HSE gives rhombohedral K2NaYCl6 in R-3 (under biaxial strain of -1.5% in the (0001) plane) a volume of 29.3 Å³/atom. rVV10 predicts that monoclinic C8H7SbO2 in P21 has an electron effective mass of 2.11 m_e. r²SCAN predicts that cubic Pb3WO6 in Fm-3m (under 1.5 GPa) has a lattice constant a of 8.572 Å, a density of 9.504 g/cm³, a mean distance to the nearest neighbour of 2.185 Å, a shortest distance from Pb to its first shell of neighbours of 2.372 Å, a longest distance from Pb to its first shell of neighbours of 3.039 Å and a change in volume of -1.208 %. PET-MAD-S 1.6 (machine-learned potential) gives Sr2Zn3Ge5 in P-4m2 a volume of 21.1 Å³/atom. r²SCAN+D3(BJ) predicts that trigonal Hf2Sn3S4Se6 in P3m1 (under biaxial strain of +0.75% in the (0001) plane) has a volume of 24.8 Å³/atom. HSE predicts that NbO2 in I41/amd has a volume of 11.6 Å³/atom. Experimentally, NbO2 (I41/a) has a volume of 11.72 Å³/atom (diffraction). HSE12 predicts that monoclinic Ta3SBr7 in Cm (+1.5% strain applied along the [010] axis) has a calculated smallest direct gap of 1.872 eV and a median energy of the optical transitions of 6.900 eV. GGA-PBEsol gives trigonal ZrTi5C4 in P3m1 a volume of 12.6 Å³/atom. GGA-PBEsol gives trigonal Ta2Re7 in P-3m1 a bulk modulus of 338 GPa. PBEsol+DMFT gives orthorhombic Co3Fe3Cu2 in Cmmm a largest lasting moment of a d shell in the paramagnet of 2.342 μB and a largest instantaneous moment of a d shell of 2.636 μB. r²SCAN+D3(BJ) predicts that monoclinic VMo3S7Se in Cm (-2% strain applied along the [001] axis) has a lattice constant a of 25.11 Å, a lattice constant b of 3.203 Å, a lattice constant c of 5.415 Å, a density of 5.013 g/cm³, a mean distance to the nearest neighbour of 2.375 Å and a shortest distance from Se to its first shell of neighbours of 2.505 Å. rev-vdW-DF2 gives monoclinic MnFeSe2F2 in Pm a lattice constant a of 5.450 Å, a lattice constant b of 3.238 Å, a lattice constant c of 5.661 Å, a density of 5.099 g/cm³, a mean distance to the nearest neighbour of 2.215 Å and a β of the conventional cell of 90.09 °.